Q: What does PBEsol give for FeRu [Pm-3m, no. 221] (+2% biaxial strain in the (001) plane)?
A: The volume per atom is 12.5 Å3/atom.

Q: What does PBE give for PbCdSeTe [R3m, no. 160] (+1.2% biaxial strain in the (10-10) plane)?
A: The volume per atom is 29.6 Å3/atom.

Q: What does PET-OMat-S (machine-learned potential) give for Ba2ZrSnO6 [Fm-3m, no. 225] (at 4 GPa)?
A: The volume per atom is 14.5 Å3/atom.

Task: estimate the PBE+D3(BJ) result for In4SeS3 [P3m1].
Answer: volume per atom 26.9 Å3/atom

Q: What does PBE+SOC give for Cs2CdHgH6 [Fm-3m]?
A: The volume per atom is 16.1 Å3/atom.

Q: What does MACE-MPA-0 (machine-learned potential) give for PdPTe [Cm, no. 8] (+1% uniaxial strain along [100]) (remark: doubtful: it relaxed to a cell whose proportions differ from the given one's by over 8%)?
A: The volume per atom is 20.0 Å3/atom.

Q: What does r2SCAN give for Na2MnN2 [P-3m1, no. 164]?
A: The volume per atom is 13.9 Å3/atom.

Task: estimate the PBE result for cubic barium yttrium tantalate.
Answer: volume per atom 15.5 Å3/atom

Q: What does PBE give for berlinite (aluminium orthophosphate) [P3_121, no. 152] (-1.6% biaxial strain in the (11-20) plane)?
A: The volume per atom is 13.4 Å3/atom.
Experiment gives unstrained AlPO4 (P3221) a volume of 12.88 Å³/atom (298 K, diffraction).

Task: estimate the r2SCAN result for Ba2PbSnO6 [Fm-3m].
Answer: volume per atom 15.1 Å3/atom

Task: estimate the PBEsol result for W2MoGeSi5 [Cm, no. 8].
Answer: volume per atom 13.6 Å3/atom

Task: estimate the vdW-DF2 result for cubic dimagnesium germanide.
Answer: volume per atom 23.0 Å3/atom

Q: What does r2SCAN give for KInHf2O6 [P4/mmm, no. 123]?
A: The volume per atom is 13.4 Å3/atom.

Task: estimate the PBEsol result for NbRh [Pmma] (+1% uniaxial strain along [010]).
Answer: volume per atom 15.4 Å3/atom
In experiments on unstrained NbRh (Pmma), the volume is 15.25 Å³/atom (diffraction).

Q: What does r2SCAN give for Sb2S2Te [I4/mmm, no. 139]?
A: The volume per atom is 25.7 Å3/atom.

Q: What does PBE give for MgCr2Se4 [Fd-3m, no. 227]?
A: The volume per atom is 22.2 Å3/atom.